Computed values

* Sr2AsCl in No. 166, +1% biaxial strain in the (0001) plane: r²SCAN average volume per atom 32 A^3/atom
* rock-salt SrO in Fm-3m: r²SCAN average volume per atom 17 A^3/atom; vs experiment: volume 14.99 Å³/atom (diffraction)
* CdZn3O4 in No. 47: vdW-DF2 average volume per atom 12 A^3/atom
* TaNb2Al in P4/mmm: WC average volume per atom 17 A^3/atom
* Al2SrTe4 in No. 97: LDA average volume per atom 31 A^3/atom
* ZnK2MgH2F4 in No. 139: B3LYP average volume per atom 14 A^3/atom
* SrPdP in I41md, -0.5% uniaxial strain along [100]: LDA average volume per atom 21 A^3/atom
* HgSnCs2I6 in No. 148: r²SCAN average volume per atom 45 A^3/atom